PtPdTe2 (P-3m1), at 2 gigapascals
functional: SevenNet-0 (machine-learned potential)
volume per atom: 22.0 Å³/atom

HfZnO3 (Cm)
functional: HSE
computed direct gap Eg,dir: 4.733 eV

BaSrHf2O6 (Fm-3m), -1.5% biaxial strain in the (001) plane
functional: GGA-PBEsol
strain energy per atom: 8.693 meV atom⁻¹
mean in-plane stress σ∥ (positive = tensile): -6.527 GPa

Mo2W2STe7 (Pm), uniaxially strained by -1% along [100]
functional: DFT-LDA
hole conductivity effective mass (directional harmonic mean): 2.768 mₑ

BaGeCl4 (P4/nmm)
functional: rev-vdW-DF2
E_form: -1.83 eV atom⁻¹

WS2 (P6_3/mmc), under biaxial strain of +1.2% in the (0001) plane
functional: DFT-LDA
volume per atom: 17.4 Å³/atom
experimental value: unstrained WS2 (P63/mmc): volume 17.68 Å³/atom (diffraction)

V2Tl4O7 (P-3m1), uniaxially strained by +2% along [1-100]
functional: PET-MAD-S 1.6 (machine-learned potential)
volume per atom: 18.5 Å³/atom
experimental value: unstrained V2Tl4O7 (P-3m1): volume 18.17 Å³/atom (293 K, diffraction)

Sr3O2Se (P-3m1)
functional: GW (G0W0 from PBE)
computed VBM–CBM gap: 3.16 eV

ordered Cd0.2Hg0.8Te (I-4m2)
functional: GGA-PBEsol
E_form: -0.17 eV atom⁻¹

ZrY2SiO7 (Cm)
functional: HSEsol
computed VBM–CBM gap: 6.14 eV

Sn3SiC4 (P-43m), +0.75% biaxial strain in the (001) plane
functional: GGA-PBEsol
ε(0): 13.3

LiAsCr4O8 (Imm2)
functional: GGA-PBE
remark: doubtful: it includes the strain energy of another functional's geometry
E_form: -1.80 eV atom⁻¹

GaBAs2 (R3m), at 6 gigapascals
functional: DFT-LDA
volume per atom: 16.9 Å³/atom

ordered Ge0.5Si2.5N4 (Pm), under biaxial strain of -1% in the (010) plane
functional: HSE06+D3(BJ)
computed direct gap Eg,dir: 5.801 eV

marcasite-type FeSe2 (Pnnm), +2% biaxial strain in the (010) plane, other dimensions held
functional: SevenNet-l3i5 (machine-learned potential)
minimum optical phonon frequency ω_min at the Γ point (imaginary modes negative): 120.7 cm⁻¹

TaZrC2 (Pmm2), under biaxial strain of -0.75% in the (001) plane
functional: GGA-PBEsol
D(E) averaged from about 0.4 eV below to about 0.4 eV above EF: 0.273 states/eV per atom
mean in-plane stress σ∥ (positive = tensile): -4.756 GPa

TaBiC2 (R3m)
functional: PBE+D3(BJ)
volume per atom: 18.5 Å³/atom

L10 AgAu
functional: GGA-PBE
B0: 115 GPa

breithauptite (NiSb)
functional: LAK
D(E) averaged from about 0.2 eV below to about 0.2 eV above EF: 0.462 states/eV per atom
mean Fermi velocity ⟨vF⟩: 6.453 10⁵ m/s

NiLuF6 (P4_2/mcm)
functional: PBE+U
maximum local spin moment: 2.350 μB

Zr2TaBa3O9 (P4/mmm)
functional: LAK
remark: doubtful
D(E) averaged from about 0.4 eV below to about 0.4 eV above EF: 0.157 states/eV per atom

SnRuCa2O6 (I4/m), fixed Sr2RuSnO6 cell
functional: GGA-PBEsol
average nearest-neighbor distance: 2.104 Å
mean distance d_avg of the 8 nearest atoms from the Ca site: 2.631 Å

ordered Ge0.25Si0.75C (P3m1), under biaxial strain of +0.75% in the (0001) plane
functional: GGA-PBEsol
minimum optical phonon frequency ω_min at the Γ point (imaginary modes negative): 147.2 cm⁻¹
average high-frequency dielectric constant: 7.438

WPbS2Se2 (P2/m), uniaxially strained by +0.8% along [001]
functional: rev-vdW-DF2
remark: doubtful
D(E) averaged from about 0.2 eV below to about 0.2 eV above EF: 0.347 states/eV per atom